HSE06@PBE run on monoclinic ordered InAl0.5Ga0.5O3 [No. 8], -4.5% isotropic strain within the (100) plane finished: theoretical bandgap energy = 4.0 eV
DFT-LDA run on tetragonal BaPd2PAs [No. 123], +3% isotropic strain within the (001) plane finished: theoretical bandgap energy = 0.0 eV
PBEsol+D3(BJ) run on t-Te, +2% isotropic strain within the (0001) plane (remark: without LO-TO splitting) finished: highest Γ-point phonon frequency = 126 cm^-1; vs measured: unstrained Te (trigonal, P3121): highest zone-centre phonon = 140 cm⁻¹ (300 K, Raman scattering)
GLLB-SC run on BaTiO3 [Amm2] finished: average electron effective mass = 0.90 mₑ; vs measured: BaTiO3 (phase not stated): electron mass = 10 m_e (smallest effective mass, slightly oxygen-deficient)
optB86b-vdW run on In2SbBi [P4mm], at 6 GPa finished: theoretical bandgap energy = 0.0 eV
PET-MAD-S 1.6+D3(BJ) (machine-learned potential) run on trigonal ordered W0.5Mo0.5S1.5Se0.5 [No. 156], -1% isotropic strain within the (0001) plane finished: average volume per atom = 18 Å3/atom
DFT (PBE) run on PbZrO3 [P4mm] finished: average volume per atom = 15 Å3/atom; vs measured: PbZrO3 (Pbam): volume = 14.27 Å³/atom (100 K, diffraction)
DFT (PBE) run on 2H-AgInO2 [No. 194] (remark: doubtful: the gap is so narrow that the bands may be inverted) finished: orientationally averaged effective hole mass (harmonic average) = 2.101 mₑ
DFT (PBE) run on rhombohedral Ti8C5 [No. 166], -1.2% isotropic strain within the (0001) plane finished: unit-cell parameter a = 6.061 Å, c-axis length = 14.97 Å, mass density = 4.635 g/cc, average nearest-neighbor distance ⟨dNN⟩ = 2.106 Å, shortest bond length from C to its first coordination sphere = 2.097 Å, longest C–X distance (X = first-shell neighbor) = 2.151 Å; vs measured: unstrained Ti8C5 (trigonal ordered, R-3m): a = 6.115, c = 14.9 Å
MS2 run on rhombohedral TiNbCAl [No. 160] finished: average volume per atom = 14 Å3/atom
SevenNet-l3i5 (machine-learned potential) run on rock salt ZrN [No. 225], biaxially strained by +4.5% in the (110) plane, cell otherwise fixed (remark: without LO-TO splitting) finished: highest Γ-point phonon frequency = 357 cm^-1
DFT (PBE) run on rhombohedral Hf3CN [No. 148] finished: electronic density of states near the Fermi level (within about 0.2 eV) = 0.649 states/eV per atom